DFT results

formula  symmetry  system  method  remark  result  measured
C₂HfSi  P6₃mc, hexagonal  +0.5% (101̄0) biaxial strain  PBEsol  doubtful  direction-averaged optical dielectric constant 12.97; orientationally averaged refractive index in the long-wavelength limit 3.602  -
Br₂ITl₃  P6̄m2, hexagonal  +1% axial strain in the [0001] direction  AM05  -  direction-averaged optical dielectric constant 5.484; orientationally averaged refractive index in the long-wavelength limit 2.342  -
CdS  P63mc  -  PBEsol  doubtful  direction-averaged optical dielectric constant 6.342; orientationally averaged refractive index in the long-wavelength limit 2.518  CdS (hexagonal, P63mc): electronic permittivity = 5.3 (298 K); CdS (phase not stated): refractive index = 2.51 (at 589 nm, hexagonal form)
Li₃N  P6/mmm, hexagonal  -  PBEsol  doubtful  direction-averaged optical dielectric constant 5.979; orientationally averaged refractive index in the long-wavelength limit 2.445  refractive index = 2.12 (at 589 nm)
ClLi₄P  R3̄m, rhombohedral  -  PBE+D3(BJ)  doubtful  direction-averaged optical dielectric constant 4.596; orientationally averaged refractive index in the long-wavelength limit 2.144  -
ordered AlP₀.₂₅Sb₀.₂₅As₀.₅  I4̄, tetragonal  -  PBEsol  doubtful  direction-averaged optical dielectric constant 10.04; orientationally averaged refractive index in the long-wavelength limit 3.169  -
spinel CdS₄Sc₂  -  -  PBEsol  doubtful  direction-averaged optical dielectric constant 7.668; orientationally averaged refractive index in the long-wavelength limit 2.769  -
S₄SnTi  I4̄, tetragonal  ε = +3% along [001], all other strain components zero  LDA  doubtful  direction-averaged optical dielectric constant 8.011  -
GeO₄Ti  Cmmm, orthorhombic  +1.6% (001) biaxial strain, out-of-plane dimension fixed  PBE  doubtful  direction-averaged optical dielectric constant 6.103; orientationally averaged refractive index in the long-wavelength limit 2.470  -
ordered HfS₁.₇₅Se₀.₂₅  P3m1, trigonal  -2.25% (0001) biaxial strain, out-of-plane dimension fixed  PBE+D3(BJ)  doubtful  direction-averaged optical dielectric constant 10.69; orientationally averaged refractive index in the long-wavelength limit 3.269  -
InGa3S4  P3m1  -  PBE+D3(BJ)  doubtful  direction-averaged optical dielectric constant 6.795; orientationally averaged refractive index in the long-wavelength limit 2.607  -
marcasite-type OsP2  Pnnm  -0.8% uniaxial strain along [010]  PBE  doubtful  direction-averaged optical dielectric constant 18.23; orientationally averaged refractive index in the long-wavelength limit 4.269  -
Ge₂N₄Sn  Cc, monoclinic  -  PBEsol  doubtful  direction-averaged optical dielectric constant 6.680; orientationally averaged refractive index in the long-wavelength limit 2.585  -
AlGaInN₃  Cm, monoclinic  -  PBEsol  doubtful  direction-averaged optical dielectric constant 6.197; orientationally averaged refractive index in the long-wavelength limit 2.489  -
CaO₃Ti  I4/mcm, tetragonal  lattice parameters set to SrTiO₃ values  PBEsol  -  direction-averaged optical dielectric constant 6.454; orientationally averaged refractive index in the long-wavelength limit 2.540; refractive index difference ne − no 0.033  unstrained CaO3Ti (Pnma): electronic permittivity = 6 (300 K), refractive index = 2.4 (single crystal, at 589 nm); unstrained CaO3Ti (perovskite, Pnma): size of the birefringence = 0.017 (at 589 nm)
PbFCl-type OSZr  -  -  PBE  doubtful  direction-averaged optical dielectric constant 10.26; orientationally averaged refractive index in the long-wavelength limit 3.203  -
cubic diamond (C)  -  -  LDA  -  direction-averaged optical dielectric constant 5.749; orientationally averaged refractive index in the long-wavelength limit 2.398; refractive index difference ne − no 0.000  electronic permittivity = 5.7 (diamond), refractive index = 2.418 (diamond, at 589 nm, mean value); C (graphite, P63/mmc): size of the birefringence = 0.5 (single crystal)
zinc-blende AlP  F-43m  -  PBE+D3(BJ)  -  direction-averaged optical dielectric constant 8.124; orientationally averaged refractive index in the long-wavelength limit 2.850; refractive index difference ne − no 0.000  electronic permittivity = 7.5 (300 K), refractive index = 3 (zincblende, 298 K)
KO₃RbSn₂  R3̄m, rhombohedral  +0.8% (0001) biaxial strain  LDA  doubtful  direction-averaged optical dielectric constant 5.647  -
Al₂GaP₃  P3m1, trigonal  -  PBEsol  -  direction-averaged optical dielectric constant 8.995  -
γ-GaSe  R3m, rhombohedral  -  PBE+D3(BJ)  doubtful  direction-averaged optical dielectric constant 8.046; orientationally averaged refractive index in the long-wavelength limit 2.837  GaSe (phase not stated): electronic permittivity = 7.443 (high frequency), refractive index = 3 (at 514 nm, coarsely rounded value)
C₂SiZr  P3m1, trigonal  -  PBE  doubtful  direction-averaged optical dielectric constant 16.31; orientationally averaged refractive index in the long-wavelength limit 4.039  -
Al₅As₃GaP₃  P3m1, trigonal  +2% (0001) biaxial strain  PBEsol  doubtful  direction-averaged optical dielectric constant 9.549; orientationally averaged refractive index in the long-wavelength limit 3.090  -
TeZn  F4̄3m, cubic  -  PBEsol  doubtful  direction-averaged optical dielectric constant 9.059; orientationally averaged refractive index in the long-wavelength limit 3.010  electronic permittivity = 7.28, refractive index = 2.8 (zincblende, at 1030 nm)
Al₃AsP₂  P3m1, trigonal  -  PBEsol  -  direction-averaged optical dielectric constant 8.798; orientationally averaged refractive index in the long-wavelength limit 2.966; refractive index difference ne − no -0.002  -
B₃Ca₃LiMgN₆  R3̄m, rhombohedral  +3.6% (0001) biaxial strain, out-of-plane dimension fixed  r2SCAN+D3(BJ)-ATM  -  direction-averaged optical dielectric constant 4.077; orientationally averaged refractive index in the long-wavelength limit 2.019; refractive index difference ne − no -0.032  -
C₅Si₃Ti₂  P3m1, trigonal  -  r2SCAN  -  direction-averaged optical dielectric constant 10.33; orientationally averaged refractive index in the long-wavelength limit 3.214  -
rhombohedral BaO₃Ti  R3m, rhombohedral  -1.5% (0001) biaxial strain  PBE  -  direction-averaged optical dielectric constant 5.676; orientationally averaged refractive index in the long-wavelength limit 2.382; refractive index difference ne − no -0.114  unstrained BaO3Ti (P4mm): electronic permittivity = 5.4; unstrained BaO3Ti (cubic): refractive index = 2.42 (single crystal, above 130 C); unstrained BaO3Ti (tetragonal, P4mm): size of the birefringence = 0.055 (single crystal, at 589 nm, 298 K, optically negative, nc < na)
O₂Ti  Fd3̄m, cubic  under 4.5 GPa pressure  PBEsol  -  direction-averaged optical dielectric constant 3.190; orientationally averaged refractive index in the long-wavelength limit 1.786; refractive index difference ne − no 0.000  O2Ti (phase not stated) at ambient pressure: refractive index = 2.584 (single crystal); O2Ti (rutile, P42/mnm) at ambient pressure: electronic permittivity = 7, size of the birefringence = 0.29 (at 589 nm, uniaxial positive)
InGa3Se2S2  P3m1  -  PBE+D3(BJ)  doubtful  direction-averaged optical dielectric constant 7.339; orientationally averaged refractive index in the long-wavelength limit 2.709  -
Mg3CdZn2Te6  P3m1  -  PBEsol  doubtful  direction-averaged optical dielectric constant 7.261; orientationally averaged refractive index in the long-wavelength limit 2.695  -
AsAuK₂  Cmcm, orthorhombic  +1% (001) biaxial strain  PBEsol  doubtful  direction-averaged optical dielectric constant 7.748; orientationally averaged refractive index in the long-wavelength limit 2.784  -